First-principles data

Ga3NAs2 (P3m1), -1.2% biaxial strain in the (10-10) plane | HSE06 hybrid DFT | density of states within about 0.2 eV of the Fermi level: 0.050 states/eV per atom | energy relative to the unstrained cell: 2.249 meV/atom | mean in-plane stress, positive in tension: -1.542 GPa
monoclinic Sn2Te5 (C2/m, No. 12) | r2SCAN meta-GGA | lattice constant a: 14.62 Å | lattice constant b: 4.315 Å | lattice constant c: 9.925 Å | density: 5.637 g/cm³ | mean distance to the nearest neighbour: 2.879 Å | β of the conventional cell: 124.5 °
tetragonal Cs2HfBr5I (I4mm, No. 107), under uniaxial strain of +2% in the [110] direction | r²SCANh | calculated smallest direct gap: 3.764 eV
hexagonal Sr3BPO3 (P63/mmc, No. 194) | DFT-LDA | formation energy: -2.69 eV per atom
beta-cristobalite SiO2 (I-42d, No. 122) | HSE06 hybrid DFT | calculated smallest direct gap: 7.587 eV; vs experimental value: SiO2 (P42/mnm): optical gap = 8.75 eV (single crystal, 290 K, optical absorption threshold)
tetragonal CsKOsO4 (I-4, No. 82) | r2SCAN meta-GGA | static dielectric constant: 4.7
XA-type Fe2CoSi | r2SCAN meta-GGA | magnetic moment: 1.31 μB per atom; vs experimental value: saturation moment per atom = 1.248 μB (inverse Heusler Xa (Hg2CuTi type))
tetragonal rutile SnO2, -1.2% equibiaxial strain in (100) | HSE06 hybrid DFT | calculated band gap: 3.08 eV; vs experimental value: SnO2 (P42/mnm): band gap = 3.5 eV (n-type electrode)
tetragonal CaMnSn (P4/nmm, No. 129) | HSE06 hybrid DFT | volume: 26.0 Å³ per atom; vs experimental value: volume = 25.16 Å³/atom (diffraction)
rhombohedral Ge2ScSbSe5 (R3m, No. 160) | HSE06 hybrid DFT | calculated smallest direct gap: 0.326 eV
monoclinic Sc6P3TeSe2 (C2/m, No. 12) | r2SCAN meta-GGA | density of states within about 0.4 eV of the Fermi level: 0.404 states/eV per atom
cubic TiS2 (Fd-3m, No. 227) | r²SCANh | calculated smallest direct gap: 0.284 eV
triclinic MgCd3Hg2Se2Te4 (P1, No. 1) | DFT-LDA (remark: doubtful: the gap is so narrow that the bands may be inverted) | hole mass (harmonic mean over directions): 0.076 m_e
trigonal MgCdSSe (P3m1, No. 156), -1.5% equibiaxial strain in (0001) | PET-OMAD-S (machine-learned potential) | energy relative to the unstrained cell: 2.991 meV/atom | mean in-plane stress, positive in tension: -1.284 GPa
Si5C (Imm2) | revTPSS (remark: doubtful: it includes the strain energy of another functional's geometry) | formation energy: 0.09 eV per atom
triclinic H2ScBr5 (P1, No. 1) | r²SCAN+D3(BJ) | calculated smallest direct gap: 3.255 eV
cubic perovskite BaNbO3 (Pm-3m) | DFT-LDA | lowest optical phonon at the zone centre (negative if imaginary): 141.3 cm⁻¹
monoclinic Na2S5 (C2/m, No. 12) | SevenNet-l3i5 (machine-learned potential) | bulk modulus: 24 GPa
monoclinic HfZrPtS6 (Cm, No. 8) | PET-OMAD-S (machine-learned potential) (remark: doubtful: it includes the strain energy of another functional's geometry) | formation energy: -1.15 eV per atom
Sr2FeO2F2 (I4/mmm), -1.2% uniaxial strain along [110] | HSE06 hybrid DFT | lowest optical phonon at the zone centre (negative if imaginary): 118.7 cm⁻¹
orthorhombic PbGe5 (Imm2, No. 44) | HSE06 hybrid DFT | bulk modulus: 59 GPa
tetragonal TaRhAuMn (I-4m2, No. 119) | DFT (PBEsol) | formation energy: -0.23 eV per atom
rhombohedral In3Al2N4As (R3m, No. 160), -3% equibiaxial strain in (10-10) | rVV10 | density of states within about 0.2 eV of the Fermi level: 0.058 states/eV per atom
monoclinic PtSeS (P2/m, No. 10) | PET-OMAD-S (machine-learned potential) (remark: doubtful: it includes the strain energy of another functional's geometry) | formation energy: -0.38 eV per atom